First-principles data

Q: What does DFT-PBE give for indium nitride in #216 (+2% uniaxial strain along [111])?
A: The E_strain is 3.657 meV atom⁻¹ and the σ_uniaxial (tensile > 0) is 3.929 GPa.

Q: What does DFT-PBE give for Pb3HfTi2O9 in #99?
A: The calculated bandgap energy is 1.82 eV.

Q: What does SevenNet-0 (machine-learned potential) give for EuSrNF in #160?
A: The C44 is 26.97 GPa, the polycrystalline Poisson's ratio ν (Hill average) is 0.276, the longitudinal sound velocity v_l (polycrystalline) is 4.088 km s⁻¹, the v_t (polycrystal) is 2.274 km s⁻¹ and the elastic Debye temperature θ_D is 285.3 K.

Task: estimate the PBE0@PBE result for BaSrZr2O6 in Cmmm.
Answer: calculated bandgap energy 5.71 eV

Task: estimate the RPBE result for MoSiC2 in #115.
Answer: formation enthalpy 0.39 eV/atom

Task: estimate the DFT-PBE result for copper (-1.5% biaxial strain in the (110) plane).
Answer: density ρ 8.928 g/cm^3, mean nearest-neighbour (NN) spacing 2.530 Å, minimum first-shell distance around Cu 2.530 Å, distance from Cu to its farthest first-shell neighbor 2.612 Å and out-of-plane strain ε_⊥ for the (110) orientation 1.710 %
In the lab, unstrained Cu (Fm-3m) shows a density of 8900 kg/m³ (300 K).

Task: estimate the DFT-PBE result for L10 titanium aluminide (-2% uniaxial strain along [100]) (remark: without LO-TO splitting).
Answer: highest optical phonon frequency at Γ 298 cm-1

Task: estimate the PET-OMat-S (machine-learned potential) result for Zn3STe2 in #156.
Answer: C44 20.77 GPa, polycrystalline Poisson's ratio ν (Hill average) 0.287, longitudinal sound velocity v_l (polycrystalline) 3.970 km s⁻¹, v_t (polycrystal) 2.171 km s⁻¹ and elastic Debye temperature θ_D 242.2 K

Q: What does DFT-PBE give for distrontium cuprate in #71 (+1.5% uniaxial strain along [010])?
A: The electronic DOS in a window of about ±0.2 eV centered on the Fermi energy is 0.121 states/eV per atom and the E_strain is 1.363 meV atom⁻¹.

Task: estimate the DFT (r2SCAN) result for an isolated sheet of MoSeTe (remark: doubtful).
Answer: electronic DOS in a window of about ±0.2 eV centered on the Fermi energy 0.163 states/eV per atom

Task: estimate the GW (G0W0@PBEsol) result for TiSiC2 in #186.
Answer: calculated lowest direct bandgap 1.623 eV

Q: What does WC give for CoPdGe in #129 (on the lattice of TiPdGe)?
A: The magnetic moment per atom is 0.23 Bohr magnetons per atom.

Q: What does DFT (r2SCAN) give for Ta2CSi in Pmc21?
A: The density ρ is 11.90 g/cm^3, the mean nearest-neighbour (NN) spacing is 2.225 Å, the unit-cell edge length a is 3.154 Å, the lattice parameter b is 5.661 Å, the unit cell dimension c is 6.284 Å and the mean first-shell distance at the Ta site is 2.709 Å.

Q: What does DFT-PBE give for RuCo2NiSi8 in #160 (-3% uniaxial strain along [0001])?
A: The electronic DOS in a window of about ±0.4 eV centered on the Fermi energy is 0.342 states/eV per atom, the E_strain is 8.447 meV atom⁻¹ and the σ_uniaxial (tensile > 0) is -6.162 GPa.

Task: estimate the DFT-PBE result for Na2SnCl6 in Fm-3m.
Answer: density ρ 2.502 g/cm^3, mean nearest-neighbour (NN) spacing 2.698 Å, unit-cell edge length a 10.01 Å and ⟨d_NN⟩ (Na site, 12-fold coordination) 3.538 Å

Q: What does DFT (r2SCAN) give for cubic perovskite sodium niobate?
A: The atomic volume is 12.3 Å³ per atom.
When it is measured, the volume is 12.24 Å³/atom (diffraction).

Task: estimate the DFT-PBE result for zinc-blende cadmium sulphide in #216 (+1% biaxial strain in the (001) plane) (remark: without LO-TO splitting).
Answer: highest optical phonon frequency at Γ 215 cm-1
In the lab, CdS (F-43m) shows a highest zone-centre phonon of 246 cm⁻¹ (film, 4.1 nm, 100 K, in situ resonant Raman).

Q: What does DFT-PBE give for olivine-type Mg2SnS4 (+1.2% uniaxial strain along [010])?
A: The electron effective mass is 0.28 mₑ.

Task: estimate the DFT-PBE result for Ru4GeC3 in #160.
Answer: density ρ 8.226 g/cm^3, mean nearest-neighbour (NN) spacing 2.009 Å, unit-cell edge length a 6.194 Å, unit cell dimension c 9.350 Å and ⟨d_NN⟩ (C site, 13-fold coordination) 2.850 Å

Q: What does MACE-MPA-0 (machine-learned potential) give for CsYTi2O6 in #123?
A: The atomic volume is 12.4 Å³ per atom.

Q: What does HSEsol give for Ga2AlP3 in #156 (on the lattice of Ga2AlAs3)?
A: The calculated bandgap energy is 1.65 eV.

Task: estimate the DFT (LDA) result for Sn4S2SeTe in #6.
Answer: calculated lowest direct bandgap 0.727 eV

Q: What does PBEsol+D3(BJ) give for orthorhombic strontium stannate in #62?
A: The energy difference ΔE with respect to the Pm-3m phase is -53.02 meV atom⁻¹.

Q: What does DFT-PBEsol give for PtAg2Cu3 in #99?
A: The electronic density of states at the Fermi level N(E_F) is 0.303 states/eV per atom.